Computed values

HSE06@PBE run on Al6PAs3Sb2 in Cm, at 8 GPa finished: theoretical band gap = 1.13 eV
DFT-LDA run on orthorhombic Pb₂MgS₂Se in Immm, -3.6% biaxial strain in the (001) plane, other dimensions held finished: theoretical band gap = 0.00 eV
GGA-PBE run on Sr2MgWO6 in I4/m, +2% biaxial strain in the (001) plane, other dimensions held finished: theoretical band gap = 2.98 eV [experiment: unstrained Sr2MgWO6 (I4/m): optical gap = 3.6 eV (onset of absorption, approximate)]
r²SCAN run on monoclinic Ni₂CoHfSi₄ in Pm, at 20 GPa finished: theoretical band gap = 0.00 eV
rSCAN run on orthorhombic SnCsBr₂I in Amm2, +1% uniaxial strain along [001] finished: theoretical band gap = 0.25 eV [experiment: unstrained SnCsBr2I (phase not stated): optical gap = 1.65 eV (Tauc plot)]
HSE06@PBE run on m-lithium zirconium oxide, +1.5% biaxial strain in the (001) plane finished: theoretical band gap = 5.84 eV [experiment: unstrained Li2ZrO3 (C2/c): smallest direct gap = 5.5 eV (powder, UV-vis diffuse reflectance)]
PBE+D3 run on AlB2As3 in R32 finished: theoretical band gap = 0.00 eV
LAK run on hexagonal MoVN₂ in P6₃/mmc, +0.8% biaxial strain in the (0001) plane finished: theoretical band gap = 0.00 eV
PBE0 run on InGaAs2 in P3m1, -0.8% biaxial strain in the (0001) plane finished: theoretical band gap = 1.03 eV [experiment: unstrained Ga0.5In0.5As (alloy, F-43m): band gap = 0.75 eV]
GGA-PBEsol run on orthorhombic Nb₂Sn₂Pb₄O₁₃ in Imm2 finished: theoretical band gap = 1.41 eV
GGA-PBEsol run on orthorhombic Ti₃ZrO₈ in C222, +2.4% biaxial strain in the (010) plane finished: theoretical band gap = 1.97 eV
DFT-LDA run on tetragonal lithium orthoantimonate in I4/mmm, +2.4% biaxial strain in the (001) plane finished: theoretical band gap = 1.74 eV
PBE0 run on orthorhombic strontium tin oxide in Pnma finished: theoretical band gap = 4.23 eV [experiment: optical gap = 3.88 eV (298 K, direct allowed transition, undoped, UV-visible absorption)]
WC run on cubic NiNbSi in F-43m, at 3 GPa finished: theoretical band gap = 0.00 eV
LDA+SOC run on trigonal RuTa₄S₈ in P-3m1, +3% biaxial strain in the (0001) plane finished: theoretical band gap = 0.00 eV
WC run on monoclinic W₂NbTa in C2/m, C2/m order with 67% unlike pairs finished: theoretical band gap = 0.00 eV